Computed values

W₂SSe₂Te in Cm, No. 8; MACE-MPA-0+D3(BJ) (machine-learned potential); compression modulus 74 GPa
ruthenium (Ru) in Fm3̄m, No. 225; PBEsol; compression modulus 343 GPa; vs observed: Ru (P63/mmc): bulk modulus = 321 GPa
LaBiGa2O6 in P4/mmm; PBE; compression modulus 173 GPa
InAlAs₂ in P3m1, No. 156; PET-MAD-S 1.6 (machine-learned potential); compression modulus 62 GPa
Zn₂STe in R3m, No. 160; PET-OMAD-S (machine-learned potential); compression modulus 58 GPa
ZrVCN in P4/mmm, No. 123; PBEsol (remark: doubtful); compression modulus 276 GPa
nickel (Ni); r²SCAN; compression modulus 217 GPa; vs observed: bulk modulus = 188 GPa (fcc, 0 K)
OsTeSe in Pmn2₁, No. 31; MACE-MPA-0 (machine-learned potential); compression modulus 150 GPa
silver perrhenate (AgReO₄) in I4₁/a, No. 88; SevenNet-l3i5 (machine-learned potential); compression modulus 25 GPa; vs observed: bulk modulus = 31 GPa
Mg₁₀TlIn in C2, No. 5; PET-MAD-S 1.6 (machine-learned potential); compression modulus 40 GPa
SrCaMg₄Sb₄ in P2/m, No. 10; PET-OMat-S (machine-learned potential); compression modulus 38 GPa
Pb₂CGe in R3m, No. 160; PET-MAD-S 1.6 (machine-learned potential); compression modulus 55 GPa
Mn₂PAs in P6̄m2, No. 187; SevenNet-l3i5 (machine-learned potential); compression modulus 104 GPa
Ba₄Y₂ScAlSe₁₀ in Cm, No. 8; PET-OMat-S (machine-learned potential); compression modulus 29 GPa
bismuth vanadate (BiVO₄) in P2/m, No. 10; PBE; compression modulus 147 GPa; vs observed: BiVO4 (C2/c): bulk modulus = 150 GPa
ZrSiSe in P4/nmm; PBE+D3(BJ); compression modulus 120 GPa; vs observed: bulk modulus = 80 GPa (tetragonal P4/nmm, 298 K, Birch-Murnaghan fit, B0' = 16, high-pressure synchrotron XRD)